| Formula | Symmetry | Functional | Remark | Result | experiment |
|---|---|---|---|---|---|
| γ-P₃N₅ | Imm2 | r2SCAN | - | cell volume per atom 9.3 Å³/atom | volume 9.25 Å³/atom (diffraction) |
| CuSnSb₂ | Cmmm | PBEsol | doubtful | average vF 9.098 10⁵ m/s | - |